GGA-PBEsol predicts that AgAsO3 in #12 (remark: doubtful: the gap is so narrow that the bands may be inverted) has a mean electron effective mass of 0.21 electron masses. r²SCAN gives Sn5C in #119 a volume of 28 Å³ per atom. r²SCAN gives Sr2Ca2Mg2P2BiSb in #8 a mean distance from Sb to its 8 nearest neighbours of 3.203 Å and a mean distance from Bi to its 8 nearest neighbours of 3.234 Å. GGA-PBEsol predicts that RuAl2 in #139 has a shear modulus (Hill average) of 128.8 GPa, a Young's modulus (Hill average) of 311.6 GPa, an elastic constant C11 of 308.5 GPa, an elastic constant C12 of 120.3 GPa, an elastic constant C13 of 117.0 GPa and an elastic constant C33 of 286.9 GPa. HSE gives ZnIn2Se4 in P-42m (+2% biaxial strain in the (001) plane) a theoretical smallest direct gap of 1.731 eV, an energy relative to the unstrained cell of 3.598 meV/atom and a mean in-plane stress, positive in tension of 1.011 GPa. Experimentally, unstrained ZnIn2Se4 (alloy, I-42m) has a smallest direct gap of 1.82 eV. GGA-PBEsol predicts that CaCdAsH in #186 has a volume of 20 Å³ per atom. r²SCAN predicts that NbVTa2 in #225 has a resistivity at 300 K of 23 μΩ cm. HISS predicts that CV2 in #164 has a density of states within about 0.2 eV of the Fermi level of 0.283 states/eV per atom. GGA-PBEsol predicts that Ni3AgN in #221 (-3% biaxial strain in the (001) plane) has a volume of 10 Å³ per atom. HSE predicts that Ba2CuAuO4 in C2/m has a transverse speed of sound in a polycrystal of 1.970 km/s and an elastic Debye temperature of 254.9 K. GGA-PBEsol gives Ca5Se4Te in #87 a bulk modulus of 49 GPa. GGA-PBEsol predicts that ZnIn2S2Se2 in #5 (remark: without LO-TO splitting) has a highest zone-center phonon frequency of 308 cm⁻¹.